Computed values

LiZnP (#216) / PBEsol+D3 / Hill shear modulus: 54.06 GPa / VRH-averaged elastic modulus E: 129.4 GPa / elastic stiffness coefficient c11: 132.1 GPa / elastic stiffness coefficient c12: 40.87 GPa / elastic stiffness coefficient c44: 60.57 GPa
MgO / GGA-PBEsol / Hill shear modulus: 127.6 GPa / VRH-averaged elastic modulus E: 302.8 GPa / energy difference ΔE with respect to the wurtzite phase: -118.5 meV atom⁻¹ / Poisson's ratio (Hill): 0.187 / longitudinal wave speed cL in a polycrystal: 9.608 km/s [experiment: shear modulus 131 GPa (periclase, 298 K, isotropic aggregate (VRH)), Young's modulus 310 GPa (ceramic, 298 K), Poisson's ratio 0.173 (isotropic-solid value), longitudinal speed of sound 9.692 km/s (periclase, single crystal, 298 K, isotropic average from single-crystal data)]
alpha-quartz GeO2 (P3221) / rigid-ion Morse (force field) / Hill shear modulus: 21.42 GPa / VRH-averaged elastic modulus E: 37.32 GPa / elastic stiffness coefficient c11: 49.61 GPa / elastic stiffness coefficient c12: -11.03 GPa / elastic stiffness coefficient c13: -6.16 GPa / elastic stiffness coefficient c33: 36.95 GPa [experiment: C11 68.1 GPa (single crystal, Brillouin scattering), C12 25.1 GPa (single crystal, Brillouin scattering), C13 32 GPa (single crystal, Brillouin scattering), C33 118.8 GPa (single crystal, Brillouin scattering); GeO2 (amorphous): Young's modulus 43.1 GPa; GeO2 (tetragonal, P42/mnm): shear modulus 150 GPa]
Fe3Sb (#221) / PET-OMat-S (machine-learned potential) / Hill shear modulus: 51.83 GPa / VRH-averaged elastic modulus E: 131.6 GPa / elastic stiffness coefficient c11: 143.7 GPa / elastic stiffness coefficient c12: 70.93 GPa / elastic stiffness coefficient c44: 65.69 GPa / Poisson's ratio (Hill): 0.270
MoOs2Al (#225) / MACE-MPA-0 (machine-learned potential) / Hill shear modulus: 89.50 GPa / VRH-averaged elastic modulus E: 248.1 GPa / elastic stiffness coefficient c11: 437.1 GPa / elastic stiffness coefficient c12: 326.8 GPa / elastic stiffness coefficient c44: 123.8 GPa / Poisson's ratio (Hill): 0.386
CoCu (#166) / SevenNet-0 (machine-learned potential) / Hill shear modulus: 50.63 GPa / VRH-averaged elastic modulus E: 136.7 GPa / structural energy difference relative to the Cmmm form: -40.70 meV atom⁻¹ / Poisson's ratio (Hill): 0.350 / longitudinal wave speed cL in a polycrystal: 4.967 km/s / polycrystalline transverse sound velocity: 2.385 km/s
In2PSb (#115) / r²SCAN / Hill shear modulus: 26.78 GPa / VRH-averaged elastic modulus E: 68.85 GPa / elastic stiffness coefficient c11: 95.55 GPa / elastic stiffness coefficient c12: 23.75 GPa / elastic stiffness coefficient c13: 41.19 GPa / elastic stiffness coefficient c33: 78.17 GPa
Sc2AlN3 (P-3m1) / r²SCAN / Hill shear modulus: 158.9 GPa / VRH-averaged elastic modulus E: 386.8 GPa / elastic stiffness coefficient c11: 457.4 GPa / elastic stiffness coefficient c12: 129.3 GPa / elastic stiffness coefficient c13: 93.23 GPa